First-principles data

GGA-PBE predicts that the (001) surface of Ti2Sb in I4/mmm (14.8 Å film) has a surface energy of 0.9 J/m².

r2SCAN+D3(BJ) gives In3GaSe4 in P3m1 a formation energy of -0.6 eV per atom.

GGA-PBEsol predicts that the (101̄0) face of ordered Zr₀.₅Hf₀.₅C in R3̄m, #166 (4.7 Å slab) has a work function of 3.9 eV.

When MnCdTe2 (alloy, F-43m) is measured, the band gap is 2.1 eV (293 K, optical absorption edge). PBE+U gives MnCdTe₂ in Pmn2₁, #31 (remark: not the ground state) a calculated band gap of 0.9 eV.

r²SCAN predicts that a sheet of SnSe2 has an ionization potential of 6.4 eV.

r²SCAN gives a sheet of InGa3Se4 (remark: doubtful) an electron affinity of 3.8 eV.

r2SCAN+rVV10 predicts that ordered Sn₀.₅Ge₀.₅O₂ in C2, #5 (remark: doubtful: it includes the strain energy of another functional's geometry) has a formation energy of -1.6 eV per atom.

GGA-PBEsol gives neutral V(O) (site 4 of 6) in AlInZn₃O₆ in R3m, #160 (33-atom simulation cell) a mean outward shift of the defect site's first shell of neighbours of -0.004 Å and a largest shift of a host atom of 0.029 Å.

rigid-ion Morse (force field) gives ordered BaZr₀.₅Ti₀.₅O₃ in P4mm, #99 (remark: doubtful) a volume of 14 Å³ per atom.

PET-MAD-S 1.6 (machine-learned potential) predicts that In4SbP3 in P-43m has a formation energy of -0.3 eV per atom.

GGA-PBE gives neutral V(Be) (site 3 of 3) in Be₃MgO₄ in Cm, #8 (32-atom simulation cell) a net spin moment of the cell of 2 μB and a largest spin moment on one atom of 0.470 μB.

r2SCAN0 gives ordered Sc₀.₂₅In₀.₅Ga₀.₂₅N in R3̄m, #166 a calculated band gap of 3.4 eV.

GGA-PBEsol gives the (11-20) surface of Al3NP2 in P3m1 (3.6 Å film) a surface energy of 0.5 J/m².

r²SCAN predicts that the (112̄0) face of PtPdF₆ in R3̄, #148 (5.3 Å slab) (remark: doubtful: it includes the strain energy of another functional's geometry) has a surface energy of 0.8 J/m².

GGA-PBE gives the (100) face of ordered Sn₀.₅Si₀.₅O₂ in I4̄, #82 (8.0 Å slab) a surface energy of 0.4 J/m².

Measurements on MnSb (P63/mmc) find an ordered moment of 3.3 μB (NiAs type, powder, for Mn, 293 K, magnetic form factor extrapolated to zero scattering vector, neutron diffraction). GGA-PBE gives NiAs-type MnSb in P63/mmc a density of states within about 0.2 eV of the Fermi level of 0.605 states/eV per atom, a spin polarisation near the Fermi level of -6.64 % and a largest spin moment on one atom of 3.222 μB.

GGA-PBE predicts that the (001) face of aluminium tantalate (AlTaO₄) in C2/m, #12 (18.6 Å slab) has a calculated smallest direct gap of 3.853 eV.

GGA-PBE predicts that the (11-20) surface of RuPdSi4 in R-3m (4.0 Å film) has a surface energy of 1.0 J/m².

In the lab, BN (P-6m2) shows an optical gap of 5.83 eV (film, 1 layer, UV-vis absorption). rev-vdW-DF2 gives a sheet of BN in P-6m2 (3 layers) (remark: doubtful) a calculated band gap of 4.4 eV.

GGA-PBE predicts that LiSbTe₂ in R3̄m, #166 (-1% biaxial strain in the (0001) plane, indexed on the ordered cell) has a calculated widest gap near the Fermi level of 0.754 eV and a calculated gap between filled and empty levels of 0.754 eV.

WC predicts that a neutral Nb-on-Ta antisite in TaNbC in P3m1 (27-atom cell, from the pure elements) (remark: doubtful: it includes the strain energy of another functional's geometry) has a formation energy of 0.2 eV.

GGA-PBE predicts that ordered Sn₀.₅Ge₀.₅Se₀.₅Te₀.₅ in R3m, #160 has a bulk modulus of 33 GPa.

PBE+D3(BJ) predicts that the (11-20) surface of In2GaAs3 in P3m1 (8.4 Å film) (remark: doubtful: it includes the strain energy of another functional's geometry) has a surface energy of 0.6 J/m².

Experiment gives NbGe2 (hexagonal, P6222) a formation enthalpy of -87.1 kJ/mol (298 K, derived from disproportionation temperature and thermodynamic data). GGA-PBE predicts that NbGe2 in I4/mmm (remark: doubtful: it includes the strain energy of another functional's geometry) has a formation energy of -0.3 eV per atom.